{"compound": "Fe7InAl4", "space_group": "P-3m1, No. 164", "method": "hybrid DFT (HSE06)", "computed band gap [eV]": 0.00}
{"compound": "higher manganese silicide Mn4Si7", "system": "[001] axis strained uniaxially by -1.6%", "method": "HISS", "computed band gap [eV]": 1.59, "experiment": "unstrained Mn4Si7 (P-4c2): band gap 0.6 eV (from intrinsic conduction above 500 C, compositions MnSi1.73 to MnSi1.75)"}
{"compound": "H3Se2", "space_group": "P1, No. 1", "system": "at 3 GPa", "method": "HSE06+D3", "computed band gap [eV]": 2.99}
{"compound": "V2TeSe6", "space_group": "P-31m", "system": "on the lattice of Sn2TeSe6", "method": "HSE12", "computed band gap [eV]": 0.00}
{"compound": "MgMn3SSe3", "space_group": "P3m1", "method": "hybrid DFT (HSE06)", "computed band gap [eV]": 2.08}
{"compound": "BeAg2GeTe3S", "space_group": "P1", "method": "r²SCANh", "computed band gap [eV]": 1.36}
{"compound": "BaTa2S6", "space_group": "C2/m", "method": "DFT (r2SCAN)", "computed band gap [eV]": 1.50}
{"compound": "Na2CdGeSe3Te", "space_group": "Cm, No. 8", "system": "at the lattice parameters of Ag2CdGeSe3Te", "method": "evGW0@PBEsol", "computed band gap [eV]": 2.06}
{"compound": "CuInS2", "space_group": "P1, No. 1", "method": "DFT (r2SCAN)", "computed band gap [eV]": 0.00, "experiment": "CuInS2 (chalcopyrite, I-42d): band gap 1.55 eV (single crystal, optical absorption)"}
{"compound": "NaGaTe2", "space_group": "P-4m2, No. 115", "method": "hybrid DFT (HSE06)", "computed band gap [eV]": 1.13}
{"compound": "Y2AlSi", "space_group": "Amm2, No. 38", "method": "LDA (VWN)", "computed band gap [eV]": 0.00}
{"compound": "ScPtCo2", "space_group": "P4/mmm, No. 123", "system": "UUDD spin arrangement", "method": "DFT (PBEsol)", "computed band gap [eV]": 0.00}